PBEsol run on monoclinic SnGe₃Se₃Te [No. 8] finished: volume = 24 Å³ per atom
PBEsol run on hexagonal Rb₆AsBi [No. 187] finished: volume = 46 Å³ per atom
PBEsol run on monoclinic Tl₂LaAcSe₄ [No. 10] finished: volume = 32 Å³ per atom
PBEsol run on monoclinic Mo₁₀W [No. 12] finished: volume = 15 Å³ per atom
MACE-MPA-0 (machine-learned potential) run on trigonal Mg₈Hg₄Te₇SSe₄ [No. 156] finished: volume = 32 Å³ per atom
r2SCAN run on monoclinic Ag₂Ca₃Ba₂ [No. 12] finished: volume = 39 Å³ per atom
BEEF-vdW run on tetragonal BiSn₄Ga₂As [No. 82] finished: volume = 34 Å³ per atom
r²SCAN+D3(BJ)-ATM run on rhombohedral ZnAgPdBa [No. 160] finished: volume = 24 Å³ per atom
r2SCAN run on rhombohedral Sn₃Au₃In [No. 148] finished: volume = 25 Å³ per atom
EAM (force field) run on CoPt3Ni2 [Cmmm] finished: volume = 13 Å³ per atom
HSE06 run on triclinic CuLiMgSiSTe₃ [No. 1] finished: volume = 26 Å³ per atom
r2SCAN run on tetragonal AlCo₄Ti₅ [No. 123] (remark: doubtful: it relaxed to a cell whose proportions differ from the given one's by over 8%) finished: volume = 14 Å³ per atom
PBEsol run on cubic MoC [Fm-3m] finished: volume = 10 Å³ per atom
PET-MAD-S 1.6 (machine-learned potential) run on trigonal AuPt₂Ba₆ [No. 162] finished: volume = 46 Å³ per atom
r2SCAN run on monoclinic Nb₄TaSe₂S₂ [No. 12] finished: volume = 18 Å³ per atom
PET-MAD-S 1.6 (machine-learned potential) run on monoclinic InPdPt₂Mg₄ [No. 12] finished: volume = 17 Å³ per atom
HISS run on orthorhombic Pb₄CaBa [No. 62] finished: volume = 34 Å³ per atom
MACE-MPA-0 (machine-learned potential) run on Mg2CdSe3 [C2/m] finished: volume = 22 Å³ per atom
optB88-vdW run on triclinic RbSeS₂ [No. 1] finished: volume = 30 Å³ per atom
PBEsol run on tetragonal Ga₃CuNiIr [No. 99] finished: volume = 13 Å³ per atom
SOGGA11 run on orthorhombic PtKRbTe₂ [No. 44] finished: volume = 40 Å³ per atom
SevenNet-0 (machine-learned potential) run on cubic ZnRu₂V [No. 225] finished: volume = 14 Å³ per atom
r2SCAN run on LaRuGe [P4/nmm] finished: volume = 22 Å³ per atom
PET-OMat-S (machine-learned potential) run on orthorhombic Ni₃FeB₂ [No. 42] finished: volume = 9 Å³ per atom
rev-vdW-DF2 run on trigonal Ge₃SSe₅ [No. 157] finished: volume = 22 Å³ per atom
PBEsol run on orthorhombic GaMnZr₂Hf₃Sb₂ [No. 38] finished: volume = 21 Å³ per atom
PBEsol run on monoclinic Zr₅HfC₄N₂ [No. 12] finished: volume = 12 Å³ per atom
SevenNet-0 (machine-learned potential) run on Mg2Zn2SnSiO8 [C2/m] finished: volume = 11 Å³ per atom
optB88-vdW run on cubic GaTa₄Se₄S₄ [No. 216] finished: volume = 22 Å³ per atom
SevenNet-0+D3(BJ) (machine-learned potential) run on B-V2O5 [C2/c] finished: volume = 10 Å³ per atom [expt.: V2O5 (Pmmn): volume 12.80 Å³/atom (292 K, diffraction)]
HSE06 run on monoclinic Cu₂C₂N₂SeS [No. 6] finished: volume = 19 Å³ per atom
SevenNet-l3i5 (machine-learned potential) run on monoclinic Ni₂Pd₃Fe [No. 10] finished: volume = 13 Å³ per atom